Simulation summary

Measurements on B4Fe2Mo (Immm) find a = 2.987, b = 3.097, c = 12.75 Å (single crystal, 293 K, single-crystal X-ray diffraction, on the paper's own axes). GGA-PBEsol predicts that orthorhombic B4Fe2Mo (Immm) (-1.5% uniaxial strain along [010]) has a unit-cell edge length a of 2.983 Å, a b-axis lattice constant of 3.022 Å, a c of 12.57 Å, a calculated density of 7.350 g/cc, a mean distance to the closest neighbouring atom of 1.941 Å and a min. B–1NN distance of 1.790 Å.

GGA-PBEsol gives HfZr2TiO8 (C222) (-1% biaxial strain in the (001) plane) a unit-cell edge length a of 5.504 Å, a b-axis lattice constant of 10.29 Å, a c of 5.635 Å, a calculated density of 5.588 g/cc, a mean distance to the closest neighbouring atom of 2.002 Å and a min. Ti–1NN distance of 1.956 Å.